How well do first-principles methods describe N2O3 (P212121)?

### Volume
| source | value | notes |
|---|---|---|
| r2SCAN+D4 | 14.01 Å³/atom | calculated |
| HSE06+D3 | 15.13 Å³/atom | calculated |
| r2SCAN+rVV10 | 13.18 Å³/atom | calculated |
| experiment | 14.18 Å³/atom | diffraction |